First-principles data

| crystal | space group | system | theory | remark | result | expt. |
|---|---|---|---|---|---|---|
| MgSc2CSn | P4/mmm, tetragonal | - | BEEF-vdW | - | V/N 18.3 Å³ per atom | - |
| rhombohedral BiFeO3 | - | ε_biax = -1% in the (11-20) plane | DFT (PBEsol) | - | net magnetic moment μ 0.00 μB/atom | BiFeO3 (perovskite): saturation moment per atom = 0.01 μB (in a saturating field, 5 K, weak ferromagnetism of canted antiferromagnet, epitaxial film, SQUID magnetometry) |
| 4H-GeC | P63mc | - | r2SCAN+D3(BJ)-ATM | - | V/N 11.8 Å³ per atom | - |
| Hf2Ti2NbN5 | R-3m, rhombohedral | ε_biax = +1.2% in the (0001) plane | DFT (r2SCAN) | - | out-of-plane strain normal to (0001) -0.932 % | - |
| PtIn3 | I4/mmm, tetragonal | - | HSE12 | - | frequency of the lowest Γ-point optical mode (negative values denote imaginary frequencies) -37.95 cm^-1 | - |
| Sr2CoZnO2S2 | P3m1, trigonal | - | DFT (PBEsol) | - | ΔH_f -1.70 eV per atom | - |
| VRuFe2 | P4/mmm, tetragonal | - | DFT (LDA) | - | net magnetic moment μ 0.37 μB/atom | - |
| zinc-blende BeS | F-43m | -1.5% biaxial strain in the (111) plane | optPBE-vdW | - | computed direct band gap 5.456 eV | - |
| Sc3Hf2TaRu6 | Cmmm, orthorhombic | - | hybrid DFT (HSE06) | - | computed band gap E_g 0.00 eV | - |
| NaAlTe2 | I-42d, tetragonal | - | optPBE-vdW | - | electron effective mass 0.21 m0 | - |
| Li2HfBr6 | P-31m | - | HSE06+D3(BJ) | doubtful: it includes the strain energy of another functional's geometry | ΔH_f -1.84 eV per atom | - |
| CrB | Cmcm, orthorhombic | [001]–[010] shear strain: +1.5% | PET-OMAD-S (machine-learned potential) | - | strain-induced change in total energy 1.163 meV atom⁻¹; shear stress component 3.049 GPa | - |
| V2CrC2 | Cmc21, orthorhombic | - | TPSS | - | electronic density of states near the Fermi level (within about 0.2 eV) 0.661 states/eV per atom | - |
| RhFe | I41/amd, tetragonal | - | MACE-MPA-0 (machine-learned potential) | - | V/N 13.3 Å³ per atom | RhFe (Pm-3m): volume = 13.41 Å³/atom (diffraction) |
| Cd2Be2SeTe3 | P3m1, trigonal | - | DFT (LDA) | - | electron effective mass 0.12 m0 | - |
| YPtPdIn | P63mc, hexagonal | - | MACE-MPA-0 (machine-learned potential) | without LO-TO splitting | highest-frequency Γ mode without LO–TO splitting 158 cm^-1 | - |
| Ta4Al | Fmmm | - | DFT (r2SCAN) | - | electronic density of states near the Fermi level (within about 0.2 eV) 1.089 states/eV per atom | - |
| Ge2STe | Pmc21, orthorhombic | - | hybrid DFT (HSE06) | - | computed direct band gap 1.109 eV | - |
| Ni2AuCuSn4 | P-3m1, trigonal | - | MACE-MPA-0 (machine-learned potential) | - | V/N 19.4 Å³ per atom | - |
| W2N3I3 | Pm | - | OFR2 | doubtful | electronic density of states near the Fermi level (within about 0.2 eV) 0.319 states/eV per atom | - |
| TaFe2S4 | Cm, monoclinic | constrained to the VFe2S4 lattice | DFT (r2SCAN) | doubtful: the cells may be in different spin or electronic states, so their differences needn't come from the stated change | nearest-neighbor distance averaged over all atoms 2.241 Å; mean distance between the tantalum site and the 9 closest atoms 2.541 Å | - |
| Mg6OsS6O2 | I4/mmm, tetragonal | - | PET-OMat-S (machine-learned potential) | - | bulk elastic modulus 72 GPa | - |
| Co3Pt2Ni | P3m1, trigonal | - | PBEsol+DMFT | - | computed band gap E_g 0.00 eV | - |
| Mg3TaAu4 | P4/mmm | on the lattice of Mg3HfAu4 | PBEsol+SOC | - | electronic density of states near the Fermi level (within about 0.2 eV) 0.465 states/eV per atom | - |